DFT results

At the PBEsol level, MnMgTe2 [P-4m2] (remark: not the ground state) shows a volume per atom of 31.8 A^3/atom.
At the PBEsol+D3 level, the (11-20) surface of MgCd2S2Te [P3m1] (10.6 Å film) shows an ionization potential (IP) of 5.21 eV.
According to vdW-DF2, the (100) surface plane of PtFe [C2/m] (17.3 Å thick film) (remark: doubtful: it includes the strain energy of another functional's geometry) has a γ_surf of 1.30 J/m².
According to MS2, FeCrMn2Mo2 [C2/m] (remark: doubtful: it includes the strain energy of another functional's geometry) has a mixing energy relative to Mo2Cr3Fe and Mo2Mn3Fe in the R-3m structure of 8.008 meV/atom.
According to PBEsol, Re substituting for Cu in CuMoO4-III [P-1] (1 in 4) (remark: not the ground state; doubtful) has a ΔE_sub of -2.08 eV.
According to r2SCAN+SOC, Cd substituting for Sn in Ti4CoSn [P4/mcc] (1 in 4) has a density of electronic states g(E) within roughly 0.4 eV on either side of the Fermi level of 1.243 states/eV per atom.
At the r2SCAN+SOC level, the (001) surface plane of Nb2Ta2HfC5 [C2/m] (10.0 Å thick film) (remark: doubtful: it includes the strain energy of another functional's geometry) shows a γ_surf of 2.64 J/m².
At the r²SCAN level, Zn3MgSe2Te2 [Pmm2] shows a volume per atom of 26.6 A^3/atom.
According to PBEsol, Ti2Co2Cu [P4/mbm] has a formation energy per atom of -0.26 eV atom⁻¹.
At the PBEsol+SOC level, the (100) surface plane of Ru2SmSi2 [I4/mmm] (4.2 Å thick film) shows a γ_surf of 2.19 J/m².
According to HSE06, the (111) surface of Rb2ReCl6 [Fm-3m] (17.2 Å film) (remark: not the ground state) has a max. atomic spin moment ms of 2.122 μB.
According to r²SCAN, a neutral Hf-on-Zr antisite (site 1 of 2) in Hf2Zr2MoC5 [R3m] (30-atom cell) (remark: doubtful: the cells may differ in a second way, such as a distortion that only some of them made, so their differences needn't come from the stated change) has a maximum change in position of a host atom of 0.112 angstrom.
According to PBEsol, the (11-20) surface plane of MoTiC [R3m] (4.5 Å thick film) has an electron work function of 3.55 eV.
At the PBEsol level, Cu2Au8Mn [C2/m] shows a volume per atom of 15.8 A^3/atom.
At the PBEsol level, a neutral Se-on-Te antisite defect (site 4 of 6) in a sheet of Bi5SbSe3Te6 (periodic cell with 30 atoms) (remark: doubtful) shows an EA of 4.80 eV.
At the PBEsol level, a neutral Ag-on-Zn antisite defect in Al6ZnAg3 [P-3m1] (periodic cell with 40 atoms) shows a density of electronic states g(E) within roughly 0.4 eV on either side of the Fermi level of 0.326 states/eV per atom.
At the PBEsol level, a neutral Nb-on-Si antisite (10-fold site) in Ti2NbSi6 [C222] (36-atom cell, from the pure elements) shows a formation enthalpy of 2.18 eV.
According to r²SCAN, Ni12Co5Fe [Cmmm] has a net spin moment of 1.13 μB per atom.
According to HSE06, Ga substituting for Zn (site 3 of 4) in Hg3Zn4Te7 [Cm] (25% Ga) has a computed widest gap in the density of states around EF of 0.497 eV and a computed energy gap between occupied and unoccupied states of 0.000 eV.
At the r2SCAN+rVV10 level, Ta substituting for Sr in SrCu2O3 [Cmmm] (1 in 6) (remark: doubtful: it includes the strain energy of another functional's geometry) shows a ΔE_sub of 1.26 eV.
According to r²SCAN, Pb on the Ge site in Ga3NiSc3Ge2 [P31m] (1/6 substitution) has a ΔE_sub of 1.50 eV.
At the r²SCAN level, CoIrSr2Si2 [P-4m2] shows a density of electronic states g(E) within roughly 0.4 eV on either side of the Fermi level of 0.496 states/eV per atom.
According to PBEsol+DMFT, Fe2WMo5S8 [P1] has a largest screened d-shell local moment in the paramagnetic phase of 3.016 μB and a largest equal-time local magnetic moment of any d shell of 3.114 μB.
According to HSE06, CdZnCs2As2 [P-4m2] has a computed electronic band gap of 0.62 eV.
According to HSE06, the (11-20) surface plane of Zn2Ca2SrSi2 [R-3m] (8.3 Å thick film) (remark: doubtful: it includes the strain energy of another functional's geometry) has a γ_surf of 0.91 J/m².
According to PBEsol+DMFT, a neutral Ga-on-Pd antisite in Sr2PdGa3 [P-6m2] (24-atom cell) has a largest screened d-shell local moment in the paramagnetic phase of 0.006 μB and a largest equal-time local magnetic moment of any d shell of 0.602 μB.
At the PBEsol level, TiCoAl [P-62m] shows a speed of sound (shear waves, polycrystal) of 3.398 km s⁻¹ and a Debye temperature (elastic) of 478.2 K.
At the HSE06 level, Fe5Mn [P6/mmm] shows a volume per atom of 9.8 A^3/atom.
At the PBEsol+D3(BJ) level, Pb2K2AsSb [P3m1] shows a computed widest gap in the density of states around EF of 0.324 eV and a computed energy gap between occupied and unoccupied states of 0.324 eV.
At the MN12-SX level, Ba2BiTaO6 [R-3] shows a computed widest gap in the density of states around EF of 3.833 eV and a computed energy gap between occupied and unoccupied states of 3.833 eV. Experimentally, Ba2BiTaO6 (R-3) has a band gap of 3.2 eV (film, 40 nm, optical absorption).
At the rVV10 level, a sheet of ScInS3 [Cmc21] (2 layers) shows a cleaving energy of 0.37 J/m².
At the DSH level, Pt4SrP6 [C2/c] shows a computed widest gap in the density of states around EF of 0.633 eV and a computed energy gap between occupied and unoccupied states of 0.633 eV.